Simulation summary

Calculations on Sb2Se3 (Pnma) with PBE+D3(BJ) (remark: without LO-TO splitting) yield a highest-frequency Γ mode without LO–TO splitting of 215 1/cm. Measurements on Sb2Se3 (Pnma) find a highest zone-centre phonon of 213.3 cm⁻¹ (orthorhombic Pbnm, single crystal, Raman spectroscopy).

With PET-OMat-S (machine-learned potential), we obtain for ordered Hg₀.₅Mg₀.₅Se₀.₅Te₀.₅ (P4/mmm) (remark: without LO-TO splitting) a highest-frequency Γ mode without LO–TO splitting of 171 1/cm.